Simulation summary

1. CsGaS2-mC16 (C2/c): phonons at Γ and the response to a field (r2SCAN+rVV10) low-frequency dielectric constant used as input to AMSET 7.2, effective POP energy 19 meV
2. GeS2 (I-42d), temperature: 300: Boltzmann equation in PET-OMAD, on a structure that the potential relaxed and DFT didn't average lattice thermal conductivity at 300 K from the Boltzmann transport equation with a machine-learned potential 4.10 W/m-K, κph at 300 K along the most thermally conductive direction, from the BTE using a machine learning potential (MLP) 5.07 W/m-K, MLIP-BTE phonon thermal conductivity at 300 K, minimised over all directions 3.62 W/m-K, ratio of maximum to minimum directional lattice thermal conductivity at 300 K from the Boltzmann transport equation with a machine learning interatomic potential 1.40, mean phonon thermal conductivity κph at 300 K for isotopically pure material (Boltzmann transport, machine-learned force field) 4.20 W/m-K, average phonon linewidth-to-frequency ratio at 300 K from the Boltzmann transport equation with a machine-learned interatomic potential 0.95 %
3. LiBC (P63/mmc): GW (G₀W₀@r2SCAN) calculated E_gap 1.70 eV
4. orthorhombic KAlSb4 (Pnma, no. 62): strained cells' stresses (r2SCAN+rVV10) longitudinal elastic stiffness given to AMSET 50 GPa
5. MnP-type nickel germanide: DFT-PBEsol V/N 13.1 A^3/atom; vs measured: volume = 13.40 Å³/atom (diffraction)
6. monoclinic CdSnSbAs (Cc, no. 9): r2SCAN+rVV10 width of the hyperbolic energy window 0.00 eV, chroma in the L*a*b* color space 3, perceptual lightness L* 67.2, CIE a* 3, color coordinate b* 0.0, solar absorptance αs (flat surface) 60 %
7. rhombohedral antimony telluride (Sb2Te3) (R-3m, no. 166): HSE06+D3 net magnetic moment μ 0.00 μ_B/atom
8. rhombohedral Ca3FeRhO6 (R-3c, no. 167), gap: G0W0, wavelength: 193, period: 100, width: 30, height: 150: Meep, on r2SCAN with the gap of VASP's G₀W₀@r2SCAN WGP ER (λ = 193 nm) 49.4 dB, transmission of the wire grid at 193 nm 16 %
9. monoclinic potassium heptafluoroprotactinate(V) (K2PaF7) (C2/c, no. 15): DD-RSH-CAM with spin-orbit coupling calculated DD-RSH-CAM Eg(min. direct) − Eg(fundamental) 0.00 eV
10. tetragonal ordered Ga0.5Al0.5P (P-4m2, no. 115), (210) surface: r2SCAN+rVV10 specific surface energy 1.37 J/m^2
11. orthorhombic lanthanum lutetium oxide: hybrid DFT (HSE06) V/N 14.7 A^3/atom
12. Ac4GeSe3 (R-3m): DFT (r2SCAN) net magnetic moment μ 0.00 μ_B/atom
13. Mg2CdSe3 (Cc): hybrid DFT (HSE06) calculated direct band gap 2.83 eV, crystallographic density Dx 4.05 g/cm^3, E_hull (compound itself excluded from the hull) 5 meV per atom
14. orthorhombic CuMg14ZnO16 (Pmmm, no. 47): r2SCAN+U ΔEf -2.81 eV atom⁻¹
15. hexagonal Sc3Tc (P63/mmc, no. 194): DFT (r2SCAN) V/N 19.9 A^3/atom
16. monoclinic Er3ScS6 (P21/m, no. 11), (10-1) surface: r2SCAN+rVV10 specific surface energy 0.97 J/m^2